Computed values

PET-OMAD-S (machine-learned potential) gives ε1-Cu3Ge (Pmmn) (+3% biaxial strain in the (010) plane) a volume of 13 Å³ per atom.

PET-OMAD-S (machine-learned potential) predicts that MgCd2ZnSSe3 (Pm) has an energy of formation of -0.8 eV per atom.

DFT-r2SCAN gives Pt$_6$TiMg (#123) a resistivity at 300 K of 19 μΩ cm.

DFT-r2SCAN gives Cs2Pd3Se4 (Fmmm) a highest zone-centre vibration of the computed cell of 244.5 cm⁻¹.

DFT-r2SCAN gives AlP (#136) (+1.5% equibiaxial strain in (100)) a calculated smallest direct gap of 1.962 eV. Experiment gives unstrained AlP (F-43m) a smallest direct gap of 3.62 eV.

DFT-HSE06 predicts that AgYBaTe$_3$ (#63) has a calculated smallest direct gap of 1.722 eV.

vdW-DF-cx predicts that RhNb (#123) has a volume of 15 Å³ per atom. Experimentally, it has a volume of 15.38 Å³/atom (diffraction).

PET-OMat-S (machine-learned potential) predicts that MgNaAs (#216) has a volume of 24 Å³ per atom. When MgNaAs (P4/nmm) is measured, the volume is 23.18 Å³/atom (diffraction).

MACE-MPA-0 (machine-learned potential) gives Ga$_5$P$_4$Sb (#8) a bulk modulus of 71 GPa.

DFT (LDA) predicts that K$_2$RbGd$_3$S$_6$ (#12) has a net moment of 1.8 μB per atom.

DFT-HSE06 predicts that In$_2$Te (#164) has a density of states within about 0.2 eV of the Fermi level of 0.259 states/eV per atom.

DFT-r2SCAN gives SrRuZnH6 (R3m) (on the lattice of SrRuCdH6) (remark: without LO-TO splitting) a top optical phonon of 1904 cm⁻¹.